Calculated properties

Within DFT (LDA), rock-salt AlP (remark: doubtful) is found to have a near-Fermi-level density of states (DOS, window half-width ≈ 0.4 eV) of 0.304 states/eV per atom.
Within DFT (LDA), ZrTiAu8 (#83) is found to have a near-Fermi-level density of states (DOS, window half-width ≈ 0.4 eV) of 0.595 states/eV per atom.
Within HSE06+D3(BJ), Pt3STe3Se2 (R3) is found to have a near-Fermi-level density of states (DOS, window half-width ≈ 0.4 eV) of 0.240 states/eV per atom.
ZrMoS4 (#59) (uniaxial strain ∥ [100]: +2.4%) was studied in DFT (LDA), where its near-Fermi-level density of states (DOS, window half-width ≈ 0.4 eV) equals 0.618 states/eV per atom.
TaNbWC2 (#10) was studied in HSE12s, where its near-Fermi-level density of states (DOS, window half-width ≈ 0.4 eV) equals 0.385 states/eV per atom and its enthalpy of mixing ΔH_mix from the R-3m end members TaNb2C2 and TaW2C2 equals -7.988 meV atom⁻¹.
Within DFT-PBEsol, Mg2CuAgAl2 (#12) is found to have a near-Fermi-level density of states (DOS, window half-width ≈ 0.4 eV) of 0.270 states/eV per atom, an ω_max(Γ) of the simulation cell of 419.3 1/cm and an enthalpy of mixing ΔH_mix from the Imma end members MgCuAl and MgAgAl of 7.848 meV atom⁻¹.
Zr2Ta2CoIrSi4 (#21) was studied in DFT-PBEsol, where its near-Fermi-level density of states (DOS, window half-width ≈ 0.4 eV) equals 0.832 states/eV per atom, its spin polarisation near the Fermi level equals -5.95 %, its VRH shear modulus G equals 41.33 GPa, its Hill-averaged Young's modulus equals 115.3 GPa, its ω_max(Γ) of the simulation cell equals 527.7 1/cm and its maximum spin magnetic moment on a single atom equals 0.722 μ_B.
Within TM, ZnTe (#194) is found to have a near-Fermi-level density of states (DOS, window half-width ≈ 0.4 eV) of 0.314 states/eV per atom.
Ti3AlC (Pm-3m) was studied in DFT-r2SCAN, where its near-Fermi-level density of states (DOS, window half-width ≈ 0.4 eV) equals 0.652 states/eV per atom, its VRH shear modulus G equals 107.5 GPa, its Hill-averaged Young's modulus equals 263.9 GPa, its C11 equals 336.1 GPa, its C12 equals 74.59 GPa and its C44 equals 94.24 GPa. In experiments on it, the shear modulus is 83.4 GPa (powder) and the Young's modulus is 208.9 GPa (powder).
TaNbCo6Al4 (#139) (ε_biax = -2.25% in the (001) plane) was studied in AM05, where its near-Fermi-level density of states (DOS, window half-width ≈ 0.4 eV) equals 0.555 states/eV per atom.
Within DFT-PBEsol, Sc2CoAl8 (#123) is found to have a near-Fermi-level density of states (DOS, window half-width ≈ 0.4 eV) of 0.339 states/eV per atom, a VRH shear modulus G of 74.19 GPa, a Hill-averaged Young's modulus of 178.5 GPa, a C11 of 205.7 GPa, a C12 of 45.18 GPa and a C13 of 49.86 GPa.
Within DFT-HSE06, Sc2BiSbSe2 (#99) is found to have a near-Fermi-level density of states (DOS, window half-width ≈ 0.4 eV) of 0.374 states/eV per atom and an enthalpy of mixing ΔH_mix from the P4/nmm end members ScSbSe and ScBiSe of 3.528 meV atom⁻¹.
Within DFT (LDA), MgHgSe2 (#123) is found to have a near-Fermi-level density of states (DOS, window half-width ≈ 0.4 eV) of 0.232 states/eV per atom and an ω_max(Γ) of the simulation cell of 188.3 1/cm.
Within DFT-r2SCAN, Y4PSbBi2 (P2/m) is found to have a near-Fermi-level density of states (DOS, window half-width ≈ 0.4 eV) of 0.149 states/eV per atom and an ω_max(Γ) of the simulation cell of 225.0 1/cm.
VNi2Pd (#123) was studied in DFT (LDA), where its near-Fermi-level density of states (DOS, window half-width ≈ 0.4 eV) equals 1.157 states/eV per atom, its spin polarisation near the Fermi level equals 56.17 % and its maximum spin magnetic moment on a single atom equals 0.967 μ_B.
Within DFT-HSE06, SnPb3 (P-4m2) is found to have a near-Fermi-level density of states (DOS, window half-width ≈ 0.4 eV) of 0.179 states/eV per atom, an ω_max(Γ) of the simulation cell of 141.1 1/cm and an enthalpy of mixing ΔH_mix with respect to pure Fd-3m tin and Fd-3m lead of 23.38 meV atom⁻¹.
TiWCoPt (#47) was studied in DFT-HSE06, where its near-Fermi-level density of states (DOS, window half-width ≈ 0.4 eV) equals 0.622 states/eV per atom.
Within r2SCAN+rVV10, Lu2ScCo3C6 (#5) is found to have a near-Fermi-level density of states (DOS, window half-width ≈ 0.4 eV) of 0.394 states/eV per atom and an enthalpy of mixing ΔH_mix from the Amm2 end members ScCoC2 and LuCoC2 of 6.367 meV atom⁻¹.
GdCo3B2 (#191) was studied in DFT-r2SCAN, where its near-Fermi-level density of states (DOS, window half-width ≈ 0.4 eV) equals 0.386 states/eV per atom, its spin polarisation near the Fermi level equals -1.16 % and its maximum spin magnetic moment on a single atom equals 7.005 μ_B.
Sn7Ge6Pb2Si (#6) was studied in DFT-r2SCAN, where its near-Fermi-level density of states (DOS, window half-width ≈ 0.4 eV) equals 0.085 states/eV per atom and its enthalpy of mixing ΔH_mix from the Pm end members Sn7Ge6Si3 and Sn7Ge6Pb3 equals 11.02 meV atom⁻¹.
Within DFT-HSE06, PdPtIn2 (#71) is found to have a near-Fermi-level density of states (DOS, window half-width ≈ 0.4 eV) of 0.268 states/eV per atom.
Within DFT-PBEsol, Pt2Ni2Cu3Ru (Fmmm) is found to have a near-Fermi-level density of states (DOS, window half-width ≈ 0.4 eV) of 1.158 states/eV per atom, a VRH shear modulus G of 87.72 GPa, a Hill-averaged Young's modulus of 233.9 GPa, an ω_max(Γ) of the simulation cell of 276.4 1/cm, an enthalpy of mixing ΔH_mix from the P4/mmm end members PtNiCu2 and PtNiRu2 of 41.85 meV atom⁻¹ and a Hill-averaged Poisson ratio of 0.334.
Within OFR2, Nb4Ta3TiSi4 (#12) is found to have a near-Fermi-level density of states (DOS, window half-width ≈ 0.4 eV) of 0.563 states/eV per atom.
FeTe5 (#12) was studied in PBEsol+SOC, where its near-Fermi-level density of states (DOS, window half-width ≈ 0.4 eV) equals 0.769 states/eV per atom, its maximum spin magnetic moment on a single atom equals 2.199 μ_B and its maximum absolute m_orb over all atomic sites equals 0.140 μ_B.